First-principles data

crystal  space group  case  method  remark  result  experiment
HfZrNbN3  P3m1  +1.5% uniaxial strain along [0001]  PBEsol  -  DOS near EF (about ±0.2 eV) 0.344 states/eV per atom; uniaxial stress σ (positive in tension) 5.081 GPa  -
AlB2-type ScB2  P6/mmm  -1.5% uniaxial strain along [1-100]  optB86b-vdW  -  mean atomic volume 9.9 Å³/atom  unstrained ScB2 (P6/mmm): volume 10.08 Å³/atom (diffraction)
SrAgSF  P4/nmm  -  BLYP  -  mh* (harmonic average over directions) 0.827 m_e  -
Sr2YNbO6  P4/mmm  -  SevenNet-l3i5 (machine-learned potential)  without LO-TO splitting  highest Γ-point phonon frequency 789 1/cm  -
ordered Ta0.5Nb0.5N  P3m1  -  MACE-MPA-0 (machine-learned potential)  -  bulk elastic modulus 227 GPa  -
TaTiN2  P-6  -0.75% biaxial strain in the (0001) plane  MACE-MPA-0 (machine-learned potential)  -  strain energy Es 2.105 meV atom⁻¹; average of the two in-plane principal stresses (tension taken as positive) -4.225 GPa  -
ordered Ta0.5Nb0.5P  Imm2  -  r2SCAN  -  enthalpy of formation -1.04 eV per atom  -
Li2CuS2  P-4m2  P-4m2 order with 100% unlike pairs  PBE  -  unit-cell edge length a 3.869 Å; unit cell dimension c 5.896 Å; volumetric mass density 2.663 g/cm^3; avg. NN distance rNN 2.385 Å  -